Simulation summary

We ran r2SCAN on ZrMnAu₆ (#12) and found that its EFG V_zz (Zr) is 3.13 ×10²¹ V/m², its EFG asymmetry parameter η at the Zr site is 0.64, its unsigned quadrupole coupling constant (QCC) of Zr is 13.3 MHz, its highest-frequency Zr NQR line is 3.74 MHz, its EFG V_zz (Mn) is 0.42 ×10²¹ V/m² and its EFG asymmetry parameter η at the Mn site is 0.86.

When FeCoIrAl (#216) is calculated with r2SCAN, the D(E_F) with spin-orbit interaction is 0.16 per eV per atom and the cohesive energy per atom with spin-orbit coupling (SOC) is 5.35 eV atom⁻¹.

We ran r²SCAN+U on Cs₂UBr₂Cl₄ (#139) and found that its formation energy per atom is -2.16 eV atom⁻¹.

When Cs₂AgZn(SCN)₅ (#31) is calculated with r2SCAN, the EFG V_zz (Zn) is 1.29 ×10²¹ V/m², the EFG asymmetry parameter η at the Zn site is 0.63, the unsigned quadrupole coupling constant (QCC) of Zn is 3.82 MHz and the highest-frequency Zn NQR line is 1.07 MHz.

When KVO(PO₄) (#19) is calculated with r²SCAN+U, the first-order pressure coefficient of the electronic gap is 9.7 meV/GPa, the calculated dE_g/d ln V is -0.38 eV, the calculated dE_g^dir/d ln V is -0.38 eV, the logarithmic derivative of the magnetic moment with respect to volume is 0.07 and the B is 39.2 GPa.

When Ca₂Fe₃Al₉ (#15) is calculated with r2SCAN, the n(Fe 3d) per atom summed over filled states is 6.9, the occupied Fe 3d band centre relative to E_F is -2.19 eV, the n(Al 3p) per atom summed over filled states is 2.4 and the occupied Al 3p band centre relative to E_F is -3.21 eV.

We ran r2SCAN on Ba2ZnWO6 (Fm-3m) and found that its shear modulus μ is 61.9 GPa, its Young's modulus (Y) is 162 GPa, its Poisson's coefficient ν is 0.31, its crystal density is 7.67 g/cm3, its B is 143 GPa and its universal elastic anisotropy (A_U) is 1.1.

When AgAuCl₆ (#12) is calculated with r²SCAN+rVV10, the electron effective mass m* (in-plane) is 0.44 m₀, the density of states effective mass for electrons is 3.0 m₀, the effective density of states in the conduction band at 300 K is 1.3e+20 per cm³, the CB1–CB2 separation is 0.29 eV, the hole effective mass m_p* is 1.7 m₀ and the intralayer hole effective mass is 1.2 m₀.

When Tl₃Bi₃PaS₈ (#166) is calculated with r²SCAN+rVV10, the volume per atom is 28.4 Å3/atom.

When BaPd₅As₂ (#71) is calculated with r2SCAN, the density of states at the Fermi level is 0.66 per eV per atom.

We ran r²SCAN+rVV10 on SnF₄ (#139) and found that its mean net atomic charge of Sn from Bader analysis is 2.88 e and its mean net atomic charge of F from Bader analysis is -0.72 e.

When ordered Sr₀.₅Ca₁.₅Pt (#26) is calculated with r2SCAN, the intraband plasma frequency is 2.49 eV, the rms electron group velocity at E_F is 4.53 ×10⁵ m/s, the bulk resistivity × electron mean free path is 37.6 ×10⁻¹⁶ Ω m², the min. plasma freq. is 2.48 eV, the ħω_p (max) is 2.51 eV and the resistivity × MFP along the best axis is 36.7 ×10⁻¹⁶ Ω m².

When MnIn₅ (#140) is calculated with r2SCAN, the shear modulus μ is 15.9 GPa, the Young's modulus (Y) is 42.7 GPa, the Poisson's coefficient ν is 0.35, the crystal density is 7.22 g/cm3, the B is 45.7 GPa and the universal elastic anisotropy (A_U) is 0.10.

When Pb₂CrO₄(TeO₃) (#14) is calculated with r2SCAN, the energy separation between the two highest valence bands is 0.03 eV.

We ran r²SCAN+rVV10 shifted to the HSE06 gap on Na₃BaSr₂Sb₃ (#38) and found that its n(0) is 2.86, its electronic part of the relative permittivity (ε_el) is 8.16, its refractive index at a wavelength of 589 nm is 3.67, its optical anisotropy Δn in the long-wavelength limit is 0.003, its optical birefringence at 589 nm is 0.204 and its direct optical absorption onset E_onset at 1 μm⁻¹ is 1.68 eV.

When Cs₂AgF₄ (#64) is calculated with r2SCAN, the total magnetic moment per atom is 0.14 μB per atom. As measured, Cs2AgF4 (Cmce) has a saturation moment per atom of 0.1143 μB (K2NiF4-type layered perovskite, powder, 5 K, field-magnetization scan).

We ran r2SCAN on Nb₉Ni₄Si (#140) and found that its small-sphere absorption in water over the 400–700 nm range is 11 μm²/μm³ and its small-sphere absorption in water over the 700–1350 nm range is 3.1 μm²/μm³.

When CaGaAs (#63) is calculated with r2SCAN, the 44 component of the elastic stiffness tensor in Voigt notation is 44.9 GPa, the 55 component of the elastic stiffness tensor in Voigt notation is 42.4 GPa and the 66 component of the elastic stiffness tensor in Voigt notation is 38.9 GPa.

We ran r²SCAN+rVV10 on Rb2MnSnTe4 (Fddd) and found that its nearest-neighbour bond length d(Sn–Te) is 2.75 Å, its nearest-neighbour bond length d(Mn–Te) is 2.77 Å and its nearest-neighbour bond length d(Rb–Te) is 3.81 Å.

When Pd₅Cu (#12) is calculated with r2SCAN, the ρλ figure of merit along the worst transport axis is 9.64 ×10⁻¹⁶ Ω m² and the transport spin polarization is 12 %.

When TlI-type AgCl is calculated with r2SCAN, the n(Ag 4d) per atom summed over filled states is 9.9, the band center ε_4d − E_VBM of occupied Ag states is -2.52 eV, the n(Cl 3p) per atom summed over filled states is 5.6 and the band center ε_3p − E_VBM of occupied Cl states is -3.22 eV.

We ran r²SCAN+rVV10 on C19H17NS2 (P-1) and found that its electron effective mass along an axis tilted 4 degrees from [110] is 1.3 m₀, its electron effective mass along a direction 7° from the reciprocal axis c* is 8.4 m₀ and its electron effective mass along an axis tilted 13 degrees from [1−10] is 37 m₀.

When Sc₃Ni₂CuZn₃ (#189) is calculated with r2SCAN, the unsigned quadrupole coupling constant (QCC) of Ni is 23.5 MHz, the highest-frequency Ni NQR line is 11.7 MHz, the EFG V_zz (Cu) is 0.45 ×10²¹ V/m², the EFG asymmetry parameter η at the Cu site is 0.00, the unsigned quadrupole coupling constant (QCC) of Cu is 2.39 MHz and the highest-frequency Cu NQR line is 1.19 MHz.

We ran r²SCAN+U+rVV10 on CoTcO₄Cl (#2) and found that its electron effective mass along an axis tilted 10 degrees from [01−1] is 3.8 m₀, its electron effective mass along an axis tilted 18 degrees from [1−10] is 12 m₀ and its electron effective mass along an axis tilted 15 degrees from [111] is 13 m₀.

When Mg₄Pd₃In₈ (#115) is calculated with r2SCAN, the interband ε_2 at 0.5 eV is 170, the interband ε_2 at 0.75 eV is 90, the interband ε_2 at 1 eV is 59, the interband ε_2 at 1.25 eV is 41, the interband ε_2 at 1.5 eV is 28 and the interband ε_2 at 2 eV is 13.

We ran r²SCAN+rVV10 on CsSrYBr6 (P-31c) and found that its n(Cs 5p) per atom summed over filled states is 6.0, its band center ε_5p − E_VBM of occupied Cs states is -6.09 eV, its n(Y 4d) per atom summed over filled states is 1.7, its n(Br 4p) per atom summed over filled states is 5.6 and its band center ε_4p − E_VBM of occupied Br states is -0.82 eV.

When Y₄Ta₂Si₃C₃ (#15) is calculated with r2SCAN, the N_4d(E_F) of Y in states/(eV·Y atom) is 0.51, the N_5d(E_F) of Ta in states/(eV·Ta atom) is 0.61, the N_3p(E_F) of Si in states/(eV·Si atom) is 0.21 and the N_2p(E_F) of C in states/(eV·C atom) is 0.098.

When CuAlGe₂S₆ (#15) is calculated with r2SCAN, the compression modulus is 27 GPa.

We ran r²SCAN+rVV10 on ordered CsSr₀.₅Ca₀.₅Br₃ (#225) and found that its Bader volume averaged over Cs sites is 43.7 Å³, its Bader volume averaged over Sr sites is 18.3 Å³, its Bader volume averaged over Ca sites is 13.1 Å³ and its Bader volume averaged over Br sites is 44.1 Å³.

When orthorhombic AgTaO₃ (#63) is calculated with r2SCAN, the effective mass of holes in the c direction is 1.8 m₀, the hole eff. mass (b direction) is 2.8 m₀ and the hole effective mass along a is 3.2 m₀.

When YSc2In3Se6 (C2/m) is calculated with r²SCAN+rVV10, the compression modulus is 46 GPa.

We ran r2SCAN on NbRu₂Cu (#123) and found that its total magnetic moment per atom is 0.18 μB per atom.